DFT-PBEsol gives La substituting for Sr in SrTi4O8 (space group R-3m) (1 in 4) a density of states within about 0.4 eV of the Fermi level of 0.536 states/eV per atom. DFT-PBEsol predicts that Fe incorporated on the Ir sublattice (FeIr) in Ir3Ba2O9 (space group I23) (1 in 6) (remark: doubtful) has a substitution energy of -1.26 eV. DFT-r2SCAN predicts that a (100) slab of SrZnO2 (strontium zinc oxide) (space group Pnma) (14.5 Å film) (remark: doubtful: the cells may differ in a second way, such as a distortion that only some of them made, so their differences needn't come from the stated change) has an electron affinity of 3.83 eV. DFT-r2SCAN gives Au4VHf (space group P4/mmm) (remark: without LO-TO splitting) a highest zone-center phonon of 208 cm-1. MACE-MPA-0 (machine-learned potential) predicts that the (10-10) surface of PdAuIn2 (space group P-3m1) (3.6 Å film) has a surface energy of 0.60 J/m2. DFT-HSE06 gives Ga2S5 (space group I4/m) a theoretical band gap of 2.88 eV. DFT-PBEsol predicts that Cr incorporated on the Mo sublattice (CrMo) in Mo2WZrS8 (space group P-6m2) (1 in 6) has a density of states within about 0.4 eV of the Fermi level of 0.153 states/eV per atom. SOGGA gives the (10-10) surface of BaCaF2 (space group R-3m) (7.5 Å film) a work function of 2.44 eV. PET-MAD-S 1.6 (machine-learned potential) gives BiSc3YTe3 (space group Amm2) a volume of 26.9 Å³/atom. DFT-PBEsol predicts that a (100) slab of Ni8Ir2Fe (space group C2/m) (12.3 Å film) has a density of states within about 0.2 eV of the Fermi level of 1.312 states/eV per atom, a spin polarisation near the Fermi level of -27.95 % and a largest spin moment on one atom of 2.836 μB. WC predicts that a film, in (100) orientation, of SnZr2 (about 8 Å thick) has a work function of 3.79 eV. AM05 predicts that Al8Pt6Si (space group R-3) has a volume of 15.8 Å³/atom. r2SCAN+D3(BJ) predicts that a two-dimensional crystal of SiTe2 (silicon ditelluride) (space group P21/c) (1 layer) has an electron affinity of 3.63 eV. HSE06+D3 gives Hf3TiSe8 (space group R-3m) a theoretical band gap of 0.72 eV. DFT-PBEsol predicts that ReU3O12 (space group Im-3m) has a bulk modulus of 163 GPa. TM gives Sn incorporated on the Bi sublattice (SnBi) in BiGaRbH (space group P3m1) (1 in 9) (remark: doubtful: it includes the strain energy of another functional's geometry) a substitution energy of 0.67 eV. r2SCAN+D3(BJ) predicts that a neutral Br vacancy defect (Va_Br) in VBr2 (vanadium(II) bromide) (space group P-3m1) (27-atom cell, V-rich) (remark: not the ground state) has a formation energy of 2.01 eV. DFT-HSE06 gives the (11-20) surface of VPdS2 (space group P-6m2) (4.6 Å film) a theoretical band gap of 0.00 eV. PBEsol+D3(BJ) predicts that Se incorporated on the As sublattice (SeAs) (site 3 of 4) in Ga5InN2As4 (space group Pm) (1 in 8) (remark: doubtful: it includes the strain energy of another functional's geometry) has a substitution energy of -0.42 eV. revTPSS gives GaAl3Mg2Te8 (space group C2) (remark: doubtful: it includes the strain energy of another functional's geometry) an energy of mixing from MgGa2Te4 and MgAl2Te4 in the I-4 structure of 1.032 meV/atom. DFT-r2SCAN predicts that the (010) surface of HfTiBi (space group Pnma) (7.6 Å film) has a work function of 3.69 eV. DFT-r2SCAN gives V5S8 (space group C2/m) a largest spin moment on one atom of 1.928 μB. In experiments on it, the ordered moment is 1.5 μB (for V, neutron diffraction). vdW-DF-cx gives a (001) slab of InTaO4 (indium tantalate) (space group C2/m) (19.9 Å film) (remark: doubtful: it includes the strain energy of another functional's geometry) a surface energy of 1.21 J/m2. DFT-HSE06 gives a (100) slab of CrB-type scandium monosilicide (7.9 Å film) (remark: doubtful: it includes the strain energy of another functional's geometry) a surface energy of 1.98 J/m2.